Simulation summary

Q: What does LDA give for sillenite TiBi12O20?
A: The a-axis length is 10.013 Å.
Experimentally, it has a = 10.188 Å (X-ray diffraction).

Q: What does rev-vdW-DF2 give for Pt2Ce (No. 227)?
A: The a-axis length is 7.722 Å.
As measured, it has a = 7.73 Å (MgCu2 type (C15), X-ray diffraction).

Q: What does BEEF-vdW give for ThCr2Si2-type BaPd2As2 (I4/mmm)?
A: The a-axis length is 4.583 Å and the cell length c is 10.527 Å.
Experiment gives it a = 4.489, c = 10.322 Å (ThCr2Si2-type tetragonal, single crystal, 300 K, powder X-ray diffraction).

Task: estimate the LAK result for Rb2In2Te6O16 (No. 2).
Answer: a-axis length 5.842 Å, cell length b 7.667 Å, cell length c 11.320 Å, α 79.95 deg, crystallographic angle β 89.36 deg and interaxial angle gamma 70.74 deg